Formula; Space group; Method; Result; measured
A15 V3Sn; -; r²SCANh; V/N 16.3 Å3/atom; volume 15.35 Å³/atom (diffraction)
cubic NaClO3; -; DFT-LDA; clamped-ion dielectric permittivity ε(∞) 2.56; electronic permittivity 2.26 (square of refractive index, labelled sodium D line)
UB2; P6/mmm, No. 191; SCAN; spin moment at the U site 0.00 μB; -
Ta4AlC3; P63/mmc; DFT (PBEsol); bulk modulus K 249 GPa; bulk modulus 261 GPa (powder, anvil cell compression)